First-principles data

Within r2SCAN+rVV10, MgNi4P2 (space group R-3m) is found to have a volume of 12.4 Å³ per atom.
Pb$_2$SeTe (space group R3m) was studied in PET-OMAD-S (machine-learned potential), where its volume equals 31.4 Å³ per atom.
Sr$_2$Ca$_2$Bi$_2$S (space group Fmmm) was studied in DFT (r2SCAN), where its volume equals 34.1 Å³ per atom.
melilite-type Be$_2$Y$_2$SiO$_7$ was studied in DFT-PBEsol, where its volume equals 10.4 Å³ per atom. Experiment gives it a volume of 10.50 Å³/atom (diffraction).
SnGe$_3$STe$_3$ (space group Pm) was studied in AM05, where its volume equals 27.1 Å³ per atom.
SrAgSBr (space group P4/nmm) was studied in DFT (r2SCAN), where its volume equals 25.9 Å³ per atom.
IrRh$_2$Pt$_{12}$ (space group I4/m) was studied in vdW-DF2, where its volume equals 17.0 Å³ per atom.
Hg$_3$CdTe$_4$ (space group Pc) was studied in DFT (r2SCAN), where its volume equals 35.5 Å³ per atom.
Within hybrid DFT (HSE06), RbNaPb2Sb2 (space group Cm) is found to have a volume of 36.9 Å³ per atom.
Within DFT (r2SCAN), Pb$_4$SnS$_2$Se$_3$ (space group Cm) is found to have a volume of 27.9 Å³ per atom.
Within PET-OMAD-S (machine-learned potential), ScNbP (space group Pnma) is found to have a volume of 16.6 Å³ per atom.
Within MACE-MPA-0 (machine-learned potential), Sc2TiRu3Si3 (space group Amm2) is found to have a volume of 15.2 Å³ per atom.
Within DFT-PBEsol, Hf$_4$Zr$_2$FeAs$_2$ (space group Amm2) is found to have a volume of 18.4 Å³ per atom.
Within MS0, Ti$_4$Pt$_4$AlInSb$_2$ (space group I$\bar{4}$) is found to have a volume of 19.1 Å³ per atom.
Within DFT-PBEsol, Sc$_4$CoSb (space group C2/c) is found to have a volume of 21.0 Å³ per atom.
Within DFT (r2SCAN), Ni$_4$CuAl$_3$ (space group P4/mmm) is found to have a volume of 11.5 Å³ per atom.
Within r2SCAN+D3(BJ), Nb$_2$TeSe$_5$ (space group Pm) is found to have a volume of 22.2 Å³ per atom.
Within DFT-PBEsol, ZrIrNi (space group P2$_1$/m) is found to have a volume of 15.6 Å³ per atom.
Within DFT-PBEsol, RaIrPtO$_6$ (space group P312) (remark: doubtful) is found to have a volume of 15.5 Å³ per atom.
Within r2SCAN+D3(BJ), Pd$_6$AlIn (space group Fm$\bar{3}$m) is found to have a volume of 15.0 Å³ per atom.
Within rev-vdW-DF2, RhNbSe$_2$Te$_2$ (space group Pm) is found to have a volume of 23.7 Å³ per atom.
Within hybrid DFT (HSE06), MgCd$_3$Zn$_2$Te$_4$S$_2$ (space group Cm) is found to have a volume of 29.3 Å³ per atom.
CaZn2AlSi (space group I-4m2) was studied in PET-OMAD-S (machine-learned potential), where its volume equals 17.9 Å³ per atom.
Within N12, In3Al2Ga2P2As5 (space group Cm) is found to have a volume of 23.8 Å³ per atom.
Mn$_6$Fe$_6$Pt$_2$CoNi (space group I4mm) was studied in DFT (r2SCAN), where its volume equals 13.3 Å³ per atom.
Within SevenNet-0 (machine-learned potential), Na$_4$Se$_3$S (space group P3m1) is found to have a volume of 25.2 Å³ per atom.
Within DFT (r2SCAN), Ta2SnO6 (space group C2/c) is found to have a volume of 13.0 Å³ per atom. Experiment gives Ta2SnO6 (Cc) a volume of 12.85 Å³/atom (diffraction).
CaNi2In2 (space group C2/m) was studied in PET-OMat-S (machine-learned potential), where its volume equals 20.5 Å³ per atom.
Within DFT-PBEsol, IrCoZn$_6$ (space group Pmm2) is found to have a volume of 12.9 Å³ per atom.
cadmium(II) bromide (space group R$\bar{3}$m) was studied in DFT (LDA), where its volume equals 26.6 Å³ per atom.
AgSbF6 (space group Fm-3m) was studied in DFT (r2SCAN), where its volume equals 19.9 Å³ per atom. Experiment gives AgSbF6 (Ia-3) a volume of 14.70 Å³/atom (diffraction).
Within r2SCAN+D3(BJ), TaNb$_3$S$_8$ (space group R3m) is found to have a volume of 19.4 Å³ per atom.